With r2SCAN, we obtain for NbTiMoCo [#99] a mean atomic volume of 14.9 Å3/atom. With r2SCAN, we obtain for ordered Zn₀.₅Cd₀.₅As₂ [#22] (1/1 SL) a mean atomic volume of 23.3 Å3/atom. Calculations on CaMgZn2O2S2 [P3m1] (2 + 2 superlattice) with SevenNet-0 (machine-learned potential) yield a mean atomic volume of 16.5 Å3/atom. Calculations on Hf₄V [#12] with r2SCAN yield a mean atomic volume of 21.0 Å3/atom. Calculations on USbAsO₆ [#12] (2/2 SL) with HSE06+D3(BJ) yield a mean atomic volume of 14.1 Å3/atom. Calculations on TaSeS [P3m1] (3 + 3 superlattice) with SCAN+rVV10 yield a mean atomic volume of 20.8 Å3/atom. With r2SCAN, we obtain for AlS [#139] a mean atomic volume of 17.3 Å3/atom. Calculations on MgSnPAs [#9] with HSE06 yield a mean atomic volume of 26.2 Å3/atom. Calculations on TaCoCu₂ [#59] with PBEsol yield a mean atomic volume of 12.5 Å3/atom. Calculations on RuWO₄ [#113] (2/2 SL) with PET-OMat-S (machine-learned potential) yield a mean atomic volume of 11.3 Å3/atom. Calculations on ordered MgPtAl₀.₅Ga₀.₅ [#187] (1/1 SL) with r2SCAN yield a mean atomic volume of 16.0 Å3/atom. With PBEsol, we obtain for Rb₂InCuCl₆ [#225] a mean atomic volume of 24.9 Å3/atom. Calculations on fct CoPt with EAM (force field) yield a mean atomic volume of 12.9 Å3/atom. When it is measured, the volume is 13.34 Å³/atom (diffraction). With PBEsol, we obtain for TiZnGa [#194] a mean atomic volume of 14.8 Å3/atom. Calculations on SrAgIn₂Sn [#107] with PBEsol yield a mean atomic volume of 26.2 Å3/atom. With HSE06, we obtain for AgAl₂S₃Br [#8] a mean atomic volume of 24.1 Å3/atom. Calculations on HfTiIr [Imma] with r2SCAN yield a mean atomic volume of 17.2 Å3/atom. With PBEsol, we obtain for BaAuSn [Pnma] a mean atomic volume of 27.5 Å3/atom. Calculations on NaBC [#194] with PBEsol yield a mean atomic volume of 9.5 Å3/atom. With PBEsol, we obtain for ordered BaAl₀.₅Ga₀.₅SnH [#156] (2/2 SL) a mean atomic volume of 23.4 Å3/atom. Calculations on ordered CaCd₀.₅Zn₀.₅Se₂ [#25] with r2SCAN yield a mean atomic volume of 30.3 Å3/atom. With MACE-MPA-0 (machine-learned potential), we obtain for ordered Ba₀.₅Sr₀.₅NiS₃ [#187] (1/1 SL) a mean atomic volume of 20.8 Å3/atom. With PBEsol, we obtain for CsAuHgTe2 [Cmme] a mean atomic volume of 36.0 Å3/atom. Calculations on SnSb [#51] (3/3 SL) with PBEsol yield a mean atomic volume of 27.6 Å3/atom. In experiments on SnSb (Fm-3m), the volume is 28.79 Å³/atom (diffraction). With PBEsol, we obtain for FrKAgAuTe₂ [#164] (2/2 SL) a mean atomic volume of 33.7 Å3/atom. With LDA, we obtain for BaCaSi4 [P6/mmm] (1 + 1 superlattice) a mean atomic volume of 21.3 Å3/atom. With r2SCAN, we obtain for HgGeS [#59] (remark: doubtful: it relaxed to a cell whose proportions differ from the given one's by over 8%) a mean atomic volume of 25.3 Å3/atom. With PET-MAD-S 1.6+D3(BJ) (machine-learned potential), we obtain for Ir₂TeSeF₂ [#156] (1/1 SL) a mean atomic volume of 17.7 Å3/atom. Calculations on Hf₂CrCd [#123] with r2SCAN yield a mean atomic volume of 18.8 Å3/atom. Calculations on Nb₂Al₃Pt₃ [#59] (2/2 SL) with r2SCAN yield a mean atomic volume of 15.7 Å3/atom. Calculations on ordered YSn₀.₅Ge₀.₅ [#38] (1/1 SL) with r2SCAN yield a mean atomic volume of 25.2 Å3/atom. Calculations on ordered HgSn₀.₅Ge₀.₅AsP [#81] (2/2 SL) with MACE-MPA-0 (machine-learned potential) yield a mean atomic volume of 26.1 Å3/atom.